Simulation summary

| Compound | Space group | System | Theory | Remark | Result | lab value |
|---|---|---|---|---|---|---|
| Sb2Se2Te | R-3m | - | DFT-LDA | - | elastic stiffness c44 41.49 GPa | - |
| Pb2SeTe | C2/m | P2/m order with 50% unlike pairs | DFT (PBEsol) | - | ρ_calc 8.417 g cm⁻³; mean nearest-neighbor separation 3.096 angstrom | - |
| Ta5Al2C3 | R-3m | - | r2SCAN meta-GGA | doubtful: it includes the strain energy of another functional's geometry | formation energy from the elements -0.6 eV/atom | - |
| SiGe | P63/mmc | - | PET-OMAD-S (machine-learned potential) | - | volume 18 A^3/atom | - |
| ordered Ge0.5Si0.5O2 | P21 | uniaxial strain ∥ [100]: +1% | HSE06@PBE | - | calculated lowest direct bandgap 5.902 eV | - |
| rock-salt ZnS | Fm-3m | - | PBE+D3(BJ) | - | volume 16 A^3/atom | ZnS (4-layer polytype, P63mc): volume = 19.81 Å³/atom (diffraction) |
| rhombohedral GeSe | R3m | - | DFT (PBE) | - | calculated lowest direct bandgap 0.494 eV | GeSe (orthorhombic layered, Pnma): smallest direct gap = 1.21 eV (300 K, photoreflectance) |
| In2Ga3Sb5 | R3m | - | DFT (PBEsol) | doubtful | average DOS within approximately ±0.2 eV of the Fermi level 0.027 states/eV per atom | - |
| InAlB2N4 | P3m1 | - | PET-OMat-S (machine-learned potential) | - | formation energy from the elements -0.4 eV/atom | - |
| KCoNiIn9 | P-6m2 | -1.2% biaxial strain in the (10-10) plane | DFT (PBE) | - | volume 24 A^3/atom | - |
| TiSn3S8 | Pm | biaxial ε_∥ = +1.6%, (001) plane | PBE+D3(BJ) | - | calculated bandgap energy 0.0 eV | - |
| CeIrAs | P63/mmc | - | DFT (PBEsol) | - | bulk modulus K 140 GPa | - |
| PbAl2HfO6 | P4/mmm | - | MACE-MPA-0 (machine-learned potential) | - | shear modulus (VRH average) 102.3 GPa; polycrystalline Young's modulus (Hill) 255.6 GPa; elastic stiffness c11 286.6 GPa; elastic stiffness c12 143.2 GPa; elastic stiffness c13 105.7 GPa; elastic stiffness c33 254.2 GPa | - |
| hexagonal PtSn | - | uniaxial strain ∥ [11-20]: -3% | MACE-MPA-0 (machine-learned potential) | - | volume 21 A^3/atom | unstrained PtSn (P63/mmc): volume = 19.78 Å³/atom (diffraction) |
| AgCu3Ni2Sn2 | Amm2 | - | DFT (PBEsol) | - | average DOS within approximately ±0.2 eV of the Fermi level 0.459 states/eV per atom | - |
| HfVSe2Te2 | - | ultrathin sheet | DFT (PBEsol) | doubtful | work function Φ 5.1 eV | - |